Simulation summary

1. wurtzite GaP (P63mc): PBE0 theoretical band gap 2.90 eV; vs lab value: GaP (P63mc): band gap = 2.19 eV (nanostructure, film, 10 K, photoluminescence excitation)
2. Ge2O6Sn (C222), on the lattice of SnSi2O6: HSE06@PBE theoretical band gap 4.60 eV
3. CNTi4V2 (P-3m1): PBEsol+SOC theoretical band gap 0.00 eV
4. bismuth selenide bromide (Pnma): r2SCAN+D4 theoretical band gap 1.90 eV; vs lab value: optical gap = 1.5 eV (light polarised E parallel to c)